{"formula": "intermetallic Gd3Ag4Cd2", "sg": "I4/mmm, tetragonal", "xc": "DFT (r2SCAN)", "incompressibility [GPa]": 71}
{"formula": "ordered CaSe0.2S0.8", "sg": "I4/mmm, tetragonal", "xc": "DFT (r2SCAN)", "incompressibility [GPa]": 59}
{"formula": "Co4GaSn3", "sg": "R3", "xc": "DFT (r2SCAN)", "incompressibility [GPa]": 141}
{"formula": "intermetallic LiCo2Ni8", "sg": "C2/m, monoclinic", "xc": "DFT (r2SCAN)", "incompressibility [GPa]": 186}
{"formula": "bismuth magnesium titanate", "sg": "R3, rhombohedral", "xc": "r²SCAN+rVV10", "incompressibility [GPa]": 109}
{"formula": "chalcopyrite copper gallium sulfide", "measured": "bulk modulus = 96 GPa (gallite, isothermal, static compression)", "xc": "DFT (r2SCAN)", "incompressibility [GPa]": 86}
{"formula": "hafnium titanium oxide Hf2TiO6", "sg": "P4_2/mnm, tetragonal", "xc": "DFT (r2SCAN)", "incompressibility [GPa]": 229}
{"formula": "magnesium cadmium telluride Mg2CdTe3", "sg": "Cc, monoclinic", "xc": "r²SCAN+rVV10", "incompressibility [GPa]": 40}
{"formula": "silver tin telluride AgSn2Te3", "sg": "Immm, orthorhombic", "xc": "DFT (r2SCAN)", "incompressibility [GPa]": 51}
{"formula": "Ba3Sc2O6", "sg": "I4/mmm", "xc": "DFT (r2SCAN)", "incompressibility [GPa]": 102}
{"formula": "CaNiGe2", "sg": "Cmcm", "xc": "DFT (r2SCAN)", "incompressibility [GPa]": 85}
{"formula": "magnesium ruthenium oxide MgRuO4", "sg": "P2/c, monoclinic", "xc": "DFT (r2SCAN)", "incompressibility [GPa]": 146}
{"formula": "ω-Zr", "sg": "P6/mmm", "measured": "bulk modulus = 104 GPa (ultrasonic interferometry at 6.9-10.9 GPa)", "xc": "DFT (r2SCAN)", "incompressibility [GPa]": 97}
{"formula": "ZrMnB4", "sg": "Pbam", "xc": "DFT (r2SCAN)", "incompressibility [GPa]": 227}
{"formula": "magnesium cobalt oxide MgCo3O6", "sg": "C2/m, monoclinic", "xc": "DFT (r2SCAN)", "incompressibility [GPa]": 143}
{"formula": "titanium tin carbide Ti3SnC", "sg": "Cmcm, orthorhombic", "xc": "DFT (r2SCAN)", "incompressibility [GPa]": 140}